Simulation summary

NbTaGa2N4 (P-6m2, no. 187) (P-6m2 order with 40% unlike pairs) was studied in LAK, where its calculated band gap Eg equals 0.48 eV. SnZnO2 (P4mm) (at 1.5 GPa) was studied in r²SCAN+rVV10, where its calculated minimum direct band gap equals 2.018 eV. Within r²SCAN+D3(BJ), SnZrS4 (P3m1, no. 156) is found to have a lattice parameter along the a axis of 3.665 angstrom, a lattice parameter c of 11.85 angstrom, a ρ of 4.075 g/cc and a mean nearest-neighbour distance of 2.566 angstrom. MgZn3SeTe3 (P3m1) (at 3 GPa) was studied in r2SCAN, where its orientationally averaged effective hole mass (harmonic average) equals 0.336 mₑ. manganese(II) chloride (Fm-3m, no. 225) was studied in LDA (remark: not the ground state), where its largest local magnetic moment (spin contribution) equals 4.528 μ_B and its structural energy difference relative to the R-3m form equals 253.0 meV atom⁻¹. Within SevenNet-0 (machine-learned potential), B2NAs (P3m1, no. 156) (remark: doubtful: it includes the strain energy of another functional's geometry) is found to have a ΔEf of 0.26 eV/atom. In2GaP3 (Imm2) (+0.75% uniaxial strain along [100]) was studied in LDA, where its mean atomic volume equals 23.0 Å³ per atom. Sc2GeHfO7 (Cm) (+2% biaxial strain in the (001) plane, other dimensions held) was studied in r2SCAN, where its calculated minimum direct band gap equals 4.951 eV. Within PBEsol, BaAl2TiO6 (P4/mmm) is found to have an orientationally averaged effective hole mass (harmonic average) of 1.673 mₑ. Within rigid-ion Morse (force field), ZrGe2SiO8 (C2, no. 5) is found to have a mean atomic volume of 19.4 Å³ per atom. Zn6S5Se (P3m1, no. 156) (-3% biaxial strain in the (0001) plane) was studied in PBEsol, where its (0001) out-of-plane strain equals 2.073 %. V2Ti2Si3Ge (Pm, no. 6) (-1.2% uniaxial strain along [100]) was studied in r2SCAN, where its mean atomic volume equals 14.1 Å³ per atom. NbWCN (Pmma) was studied in TPSS, where its mean atomic volume equals 10.6 Å³ per atom. Within PBEsol, GaAl7 (Cmmm) (-1% uniaxial strain along [010]) is found to have a unit cell dimension b of 11.26 angstrom and a ρ of 3.288 g/cc. A two-dimensional structure of GeSb2Se2Te2 (+1.5% uniaxial strain along a shortest lattice vector) was studied in r²SCAN+SOC (remark: doubtful), where its IP equals 6.01 eV. Within PBE0+D4, CdCa5O6 (Cm, no. 8) (-0.75% uniaxial strain along [100]) is found to have a calculated minimum direct band gap of 4.669 eV. HfZrTi2O8 (C222) was studied in r2SCAN, where its calculated band gap Eg equals 2.70 eV. Within PBE, MnTa4S8 (P63/mmc, no. 194) (+2.4% biaxial strain in the (0001) plane) is found to have a mean atomic volume of 19.3 Å³ per atom. Within revPBE, lithium niobate (P4mm, no. 99) (+2.25% shear strain between [001] and [110]) (remark: doubtful: it relaxed to a cell whose proportions differ from the given one's by over 8%) is found to have a calculated minimum direct band gap of 2.743 eV. Experiment gives unstrained LiNbO3 (R3c) a smallest direct gap of 4.12 eV (optical absorption). TiWO4 (Pmmm, no. 47) (+1.5% biaxial strain in the (100) plane) was studied in SCAN, where its calculated band gap Eg equals 0.00 eV. NbTa3C4 (Cmmm, no. 65) was studied in revTPSS (remark: doubtful: it includes the strain energy of another functional's geometry), where its ΔEf equals -0.70 eV/atom. Within PBE, cobalt(II) telluride (P63/mmc, no. 194) (remark: doubtful) is found to have an electronic density of states near the Fermi level (within about 0.2 eV) of 0.919 states/eV per atom and an average electron speed at the Fermi level of 2.958 10⁵ m/s. Within PBEsol, WLaP3 (R-3c, no. 167) is found to have a mean atomic volume of 20.0 Å³ per atom. tantalum pentoxide (Pmm2, no. 25) was studied in mBJ, where its calculated minimum direct band gap equals 3.899 eV. Measurements on Ta2O5 (Amm2) find a band gap of 4.0 eV (powder, diffuse reflectance).